First-principles data

formula  symmetry  system  theory  remark  result  lab value
CdHgZn3Te5  P1  neutral Zn vacancy (site 1 of 3), 30-atom cell  r2SCAN  -  calculated largest spacing between adjacent energy levels near the Fermi level 1.078 eV; calculated highest occupied to lowest unoccupied eigenvalue gap 0.000 eV  -
Ga2Al4P3As3  P3m1, No. 156  silicon substituting for gallium (Si_Ga) (site 1 of 2), 1 in 8  HSE06  doubtful  calculated largest spacing between adjacent energy levels near the Fermi level 1.414 eV  -
In2GaAs3  P2_1, No. 4  neutral interstitial arsenic (As_i), 24-atom cell  HSE06  doubtful: a hybrid seldom loses a moment, so this one has probably kept a false state from its start  calculated largest spacing between adjacent energy levels near the Fermi level 0.301 eV; calculated highest occupied to lowest unoccupied eigenvalue gap 0.000 eV; total magnetization of the cell 0.000 μB; maximum local spin moment 0.000 μB  -
Hf3TiO8  P-43m, No. 215  -  HSE06  -  calculated largest spacing between adjacent energy levels near the Fermi level 5.143 eV; calculated highest occupied to lowest unoccupied eigenvalue gap 5.143 eV  -
SnGe2Si9  R3, No. 146  carbon substituting for germanium (C_Ge) (site 2 of 2), 1 in 8  HSE06  -  calculated largest spacing between adjacent energy levels near the Fermi level 0.957 eV; calculated highest occupied to lowest unoccupied eigenvalue gap 0.957 eV  -
La2Te3MoO12  Pnma  Sb substituting for Te (6-fold site), 1 in 12  AM05  -  calculated largest spacing between adjacent energy levels near the Fermi level 2.098 eV; calculated highest occupied to lowest unoccupied eigenvalue gap 0.474 eV  -
cadmium cyanamide  R-3m, No. 166  arsenic substituting for nitrogen (As_N), 1 in 16  GW (G0W0 from r2SCAN)  -  calculated largest spacing between adjacent energy levels near the Fermi level 3.046 eV; calculated highest occupied to lowest unoccupied eigenvalue gap 3.046 eV  -
HgZn3STe3  P3m1, No. 156  -  HSE06  -  calculated largest spacing between adjacent energy levels near the Fermi level 0.501 eV; calculated highest occupied to lowest unoccupied eigenvalue gap 0.501 eV  -
Ga8P7As  P3m1, No. 156  -  HSE06  -  calculated largest spacing between adjacent energy levels near the Fermi level 1.872 eV; calculated highest occupied to lowest unoccupied eigenvalue gap 1.872 eV  -
MgV4O10  P-1, No. 2  -  HSE06  -  calculated largest spacing between adjacent energy levels near the Fermi level 2.611 eV; calculated highest occupied to lowest unoccupied eigenvalue gap 2.611 eV; maximum local spin moment 0.798 μB  -
Ba2LaRuO6  R-3, No. 148  -  PBE0  not the ground state  calculated largest spacing between adjacent energy levels near the Fermi level 3.030 eV; calculated highest occupied to lowest unoccupied eigenvalue gap 3.030 eV; maximum local spin moment 1.911 μB  Ba2LaRuO6 (P-1): ordered moment = 1.96 μB (powder, for Ru, neutron diffraction)
hafnium germanate  I4_1/a, No. 88  ruthenium substituting for hafnium (Ru_Hf), 12.5% Ru  DSH  -  calculated largest spacing between adjacent energy levels near the Fermi level 4.060 eV; calculated highest occupied to lowest unoccupied eigenvalue gap 4.060 eV; total magnetization of the cell 2 μB  -
CrGaSe3  P-1, No. 2  -  r2SCAN+rVV10  -  calculated largest spacing between adjacent energy levels near the Fermi level 0.954 eV; calculated highest occupied to lowest unoccupied eigenvalue gap 0.954 eV  -
Hf2WIrO8  Cmmm, No. 65  neutral interstitial boron (B_i), 24-atom cell  PBEsol  -  calculated largest spacing between adjacent energy levels near the Fermi level 0.246 eV; calculated highest occupied to lowest unoccupied eigenvalue gap 0.000 eV  -
Y3In3Ga2N8  Pm, No. 6  neutral missing gallium atom (v_Ga) (site 1 of 2), 32-atom cell  DD-r2SCANH  -  calculated largest spacing between adjacent energy levels near the Fermi level 1.547 eV; calculated highest occupied to lowest unoccupied eigenvalue gap 1.547 eV; total magnetization of the cell 3 μB; maximum local spin moment 0.721 μB  -
AgHg2BS4  Pmn2_1, No. 31  thallium substituting for mercury (Tl_Hg), 1 in 8  DD-r2SCANH  doubtful: the moment doesn't fit the electron count, so bands are partly filled on this k-mesh  calculated largest spacing between adjacent energy levels near the Fermi level 0.545 eV; calculated highest occupied to lowest unoccupied eigenvalue gap 0.000 eV; total magnetization of the cell 0.750 μB; maximum local spin moment 0.155 μB  -
thortveitite-type indium germanate  -  -  HSE12s  -  calculated largest spacing between adjacent energy levels near the Fermi level 4.231 eV; calculated highest occupied to lowest unoccupied eigenvalue gap 4.231 eV  band gap = 4.43 eV
BaSr2ZnF8  P2/m  neutral Sr vacancy, 36-atom cell  HSEsol  -  calculated largest spacing between adjacent energy levels near the Fermi level 6.662 eV; calculated highest occupied to lowest unoccupied eigenvalue gap 0.000 eV; total magnetization of the cell 2 μB; maximum local spin moment 0.184 μB  -
Zn2Cl3Br  Pmm2, No. 25  -  HSE06+D3(BJ)  -  calculated largest spacing between adjacent energy levels near the Fermi level 4.404 eV; calculated highest occupied to lowest unoccupied eigenvalue gap 4.404 eV  -
AlB6N7  C2, No. 5  neutral missing nitrogen atom (v_N) (site 3 of 4), 56-atom cell  r2SCAN  -  calculated largest spacing between adjacent energy levels near the Fermi level 2.476 eV; calculated highest occupied to lowest unoccupied eigenvalue gap 0.953 eV  -
InGaAl3Sb5  Cm  -  HSE06  -  calculated largest spacing between adjacent energy levels near the Fermi level 1.379 eV; calculated highest occupied to lowest unoccupied eigenvalue gap 1.379 eV  -
MgHg3S4  P-43m  Au substituting for Mg, 1 in 4  HSE06  -  calculated largest spacing between adjacent energy levels near the Fermi level 0.766 eV; calculated highest occupied to lowest unoccupied eigenvalue gap 0.000 eV  -
Sr4FeSbO8  Cmmm, No. 65  -  HSE12  not the ground state  calculated largest spacing between adjacent energy levels near the Fermi level 4.025 eV; calculated highest occupied to lowest unoccupied eigenvalue gap 4.025 eV; maximum local spin moment 4.210 μB  -
Ga5AlN6  Pmm2, No. 25  mercury substituting for gallium (Hg_Ga) (site 1 of 3), 1 in 20  r2SCAN+D3(BJ)-ATM  doubtful: the moment doesn't fit the electron count, so bands are partly filled on this k-mesh  calculated largest spacing between adjacent energy levels near the Fermi level 1.837 eV; calculated highest occupied to lowest unoccupied eigenvalue gap 0.000 eV  -